orthorhombic lanthanum vanadium trioxide, ferromagnetic order by PBE => volume 12.2 Å³/atom [observed: LaVO3 (Pnma): volume = 12.11 Å³/atom (diffraction)]
Hf3SnO8 [P-43m] by HSE06@PBE => calculated band gap 5.87 eV
Mo2 Pt3 [P-3m1] by r2SCAN => density 16.55 g/cm³, mean distance to the nearest neighbour 2.737 Å, lattice constant a 2.757 Å, lattice constant c 23.68 Å, mean distance from the Pt site to its 12 nearest neighbours 2.799 Å
zinc-blende tin monocarbide by PBE (remark: without LO-TO splitting) => highest zone-center phonon 530 cm-1
C14 TiCr2 [P63/mmc] by PBEsol => volume 13.0 Å³/atom [observed: volume = 14.05 Å³/atom (diffraction)]
ordered K0.4Na0.6F [I4/mmm] by PBE => electron effective mass 0.58 m_e
La2LuAlO6 [C2/m], +0.8% uniaxial strain along [001] by r2SCAN => volume 12.8 Å³/atom
Ge2 Hf1 O8 Si1 [Pm] by PBEsol => lattice constant a 4.465 Å, lattice constant b 2.919 Å, lattice constant c 8.996 Å, density 6.796 g/cm³, mean distance to the nearest neighbour 1.870 Å, β of the conventional cell 90.58 °
tausonite (strontium titanium trioxide), uniaxial strain ε = -4.5% along [111] by GW (G0W0 from PBE) => calculated smallest direct gap 3.347 eV [observed: unstrained SrTiO3 (cubic perovskite, Pm-3m): smallest direct gap = 3.75 eV (Γ-Γ)]
skutterudite iron triantimonide by PBE => volume 24.2 Å³/atom
ordered Sn0.2Ge0.1Si0.7 [Imm2] by PBEsol => volume 22.8 Å³/atom
rhombohedral bismuth iron oxide by r2SCAN => largest spin moment on one atom 3.761 μB [observed: ordered moment = 3.75 μB (R3c, for Fe)]
Cu3 F12 Fe1 K4 [Amm2] by r2SCAN => largest spin moment on one atom 4.230 μB
Lu1 O7 Sc1 Si2 [C2], -1.6% biaxial strain parallel to (010) by B3LYP => calculated band gap 7.00 eV
ordered NiP0.5As0.5 [C2/m], under 2 GPa by PBEsol => density of states at the Fermi level 0.431 states/eV per atom
Al1 Ga4 In2 Sb7 [Imm2] by PET-OMat-S+D3(BJ) (machine-learned potential) => shear modulus (Hill average) 25.44 GPa, Young's modulus (Hill average) 64.89 GPa, Poisson's ratio (Hill average) 0.275, Vickers hardness (empirical estimate) 3.842 GPa, longitudinal speed of sound in a polycrystal 3.903 km/s, transverse speed of sound in a polycrystal 2.173 km/s
CsCl-type LaHg [Pm-3m] by PBEsol => density of states within about 0.2 eV of the Fermi level 1.385 states/eV per atom, mean Fermi velocity 3.487 10⁵ m/s, shear modulus (Hill average) 16.74 GPa, Young's modulus (Hill average) 45.77 GPa, elastic constant C11 68.45 GPa, elastic constant C12 52.04 GPa
ordered PbS0.5Se0.5 [C2/m] by r2SCAN => elastic Debye temperature 215.6 K
magnesium germanium nitride [P3m1] by LDA (VWN) => calculated band gap 0.22 eV [observed: MgGeN2 (Pna21): band gap = 4.28 eV (film, optical transmittance)]
Fe2 Rb1 S3 [Cmcm], uniaxial strain ε = +0.8% along [100] by PBE => calculated band gap 0.00 eV
PbTiS3 [R3m], +2% uniaxial strain along [11-20] by LDA => volume 20.6 Å³/atom
Al4 Ni3 Pt1 [R3], uniaxial strain ε = +0.5% along [0001] by PET-OMAD-S (machine-learned potential) => energy relative to the unstrained cell 0.164 meV/atom, uniaxial stress, positive in tension 0.857 GPa
wurtzite aluminium nitride by PBE0 => calculated band gap 6.27 eV [observed: band gap = 6.2 eV (wurtzite, 300 K, direct)]
Ce2InO2 [I4/mmm] by PBEsol => density 7.058 g/cm³, mean distance to the nearest neighbour 2.526 Å, lattice constant a 3.925 Å, lattice constant c 13.04 Å, mean distance from the In site to its 22 nearest neighbours 3.762 Å
vanadium(IV) sulfide, 2D form by PBEsol (remark: doubtful: the smearing may have much effect on the result) => magnetic moment 0.29 μB/atom
barium cadmium tantalate [P-3m1] by HSE06 => calculated band gap 4.93 eV
TiTaAl2 [C2/m], +1.5% uniaxial strain along [010], other dimensions held by PBEsol => density of states within about 0.4 eV of the Fermi level 0.640 states/eV per atom
SnSiO4 [P21], on the lattice of GeSiO4 by HSE06@PBE => calculated band gap 4.25 eV
Mn4N [Pm-3m] by BLYP (remark: doubtful) => magnetic moment 0.25 μB/atom [observed: saturation moment per atom = 0.194 μB]
copper(II) sulphide [P42/mmc] by PBEsol => density 4.540 g/cm³, mean distance to the nearest neighbour 2.268 Å, lattice constant a 3.436 Å, lattice constant c 5.925 Å, mean distance from the S site to its 4 nearest neighbours 2.268 Å [observed: CuS (P63/mmc): density = 4.6 g/cm³ (288 to 298 K)]
ordered CuGa0.5Al0.5O2 [P-3m1], +2.4% biaxial strain parallel to (10-10) by B3LYP => calculated smallest direct gap 4.298 eV
ordered Ca0.5Sr0.5HfO3 [P4/mmm] by PBEsol => formation energy -3.36 eV/atom